Computed values

| formula | space group | system | theory | result | measured |
|---|---|---|---|---|---|
| CuAlOSe | P4/nmm | at 0.5 GPa | r2SCAN+rVV10 | cell length a 3.508 Å; c-axis length 8.693 Å; density 5.759 g/cc; mean nearest-neighbour distance 2.206 Å; shortest center-to-vertex distance in the Al coordination polyhedron 1.928 Å; longest Al–X distance (X = first-shell neighbor) 1.928 Å | - |
| rhombohedral Ga4In3Sb3As4 | No. 160 | at 4.5 GPa | r²SCAN | cell length a 4.183 Å; c-axis length 72.13 Å; density 5.871 g/cc; mean nearest-neighbour distance 2.515 Å; shortest center-to-vertex distance in the In coordination polyhedron 2.572 Å; longest In–X distance (X = first-shell neighbor) 2.771 Å | - |
| monoclinic Ag4SiGeS6 | No. 8 | at 8 GPa | r²SCAN | cell length a 7.102 Å; length of lattice vector b 10.77 Å; c-axis length 5.939 Å; density 5.301 g/cc; mean nearest-neighbour distance 2.210 Å; shortest center-to-vertex distance in the Ag coordination polyhedron 2.396 Å | - |
| MgZr2Pt9 | P4/mmm | +2% biaxial strain in the (110) plane | r²SCAN | cell length a 4.012 Å; c-axis length 12.15 Å; density 16.68 g/cc; mean nearest-neighbour distance 2.787 Å; shortest center-to-vertex distance in the Zr coordination polyhedron 2.788 Å; longest Zr–X distance (X = first-shell neighbor) 2.905 Å | - |
| Zr2Ag2In3Sn | Fmmm | - | r²SCAN | cell length a 8.429 Å; length of lattice vector b 8.791 Å; c-axis length 8.993 Å; density 8.586 g/cc; mean nearest-neighbour distance 3.045 Å | - |
| tetragonal Al5Ni3PtIr | No. 99 | - | r²SCAN | cell length a 2.912 Å; c-axis length 14.89 Å; density 9.185 g/cc; mean nearest-neighbour distance 2.524 Å; shortest center-to-vertex distance in the Al coordination polyhedron 2.486 Å; longest Al–X distance (X = first-shell neighbor) 3.354 Å | - |
| triclinic C6H2B2Cl2O4 | No. 2 | - | r2SCAN+D3(BJ) | cell length a 4.372 Å; length of lattice vector b 6.745 Å; c-axis length 7.474 Å; density 1.871 g/cc; mean nearest-neighbour distance 1.348 Å | a = 4.411, b = 6.761, c = 7.515 Å (100 K, diffraction, on the paper's own axes) |
| HP1-silicon(IV) sulfide | - | - | HSE06+D3 | cell length a 6.398 Å; length of lattice vector b 7.889 Å; c-axis length 5.862 Å; density 2.131 g/cc; mean nearest-neighbour distance 2.123 Å; cell angle beta (conventional cell) 103.7 ° | SiS2 (orthorhombic, Ibam): density = 2.04 g/cm³ |
| trigonal Sn3Zr2S2Se8 | No. 156 | - | r2SCAN+D3(BJ) | cell length a 3.783 Å; c-axis length 30.70 Å; density 5.390 g/cc; mean nearest-neighbour distance 2.669 Å | - |
| monoclinic BiScSb2S3Te3 | No. 6 | - | r2SCAN+D3(BJ) | cell length a 7.052 Å; length of lattice vector b 4.023 Å; c-axis length 10.46 Å; density 5.644 g/cc; mean nearest-neighbour distance 2.727 Å; cell angle beta (conventional cell) 104.6 ° | - |
| orthorhombic Si5Ge4Sn | No. 44 | at 6 GPa | HSE | cell length a 3.896 Å; length of lattice vector b 3.901 Å; c-axis length 27.64 Å; density 4.345 g/cc; mean nearest-neighbour distance 2.369 Å; shortest center-to-vertex distance in the Ge coordination polyhedron 2.362 Å | - |
| monoclinic HfTi2S4Se2 | No. 8 | at 4 GPa | r2SCAN+D3(BJ) | cell length a 18.03 Å; length of lattice vector b 3.472 Å; c-axis length 5.573 Å; density 5.335 g/cc; mean nearest-neighbour distance 2.443 Å; shortest center-to-vertex distance in the Hf coordination polyhedron 2.484 Å | - |
| tetragonal Ni3Pt4Ru | No. 139 | - | r²SCAN | cell length a 3.827 Å; c-axis length 14.76 Å; density 16.25 g/cc; mean nearest-neighbour distance 2.630 Å | - |
| orthorhombic WBa2O5 | No. 62 | +1.5% biaxial strain in the (001) plane | HSE | cell length a 7.555 Å; length of lattice vector b 5.813 Å; c-axis length 11.38 Å; density 7.154 g/cc; mean nearest-neighbour distance 2.089 Å; shortest center-to-vertex distance in the Ba coordination polyhedron 2.596 Å | WBa2O5 (Pnma): a = 7.383, b = 5.714, c = 11.47 Å (single crystal, single-crystal X-ray diffraction, on the paper's own axes) |
| Pb2SeS | P4/mmm | -1.5% biaxial strain in the (001) plane | r²SCAN | cell length a 4.237 Å; c-axis length 6.101 Å; density 7.968 g/cc; mean nearest-neighbour distance 2.996 Å; shortest center-to-vertex distance in the S coordination polyhedron 2.996 Å; longest S–X distance (X = first-shell neighbor) 3.050 Å | - |
| In3PAsSb | Pm | -2% biaxial strain in the (001) plane | r²SCAN | cell length a 7.443 Å; length of lattice vector b 4.284 Å; c-axis length 10.85 Å; density 5.493 g/cc; mean nearest-neighbour distance 2.607 Å; shortest center-to-vertex distance in the As coordination polyhedron 2.581 Å | - |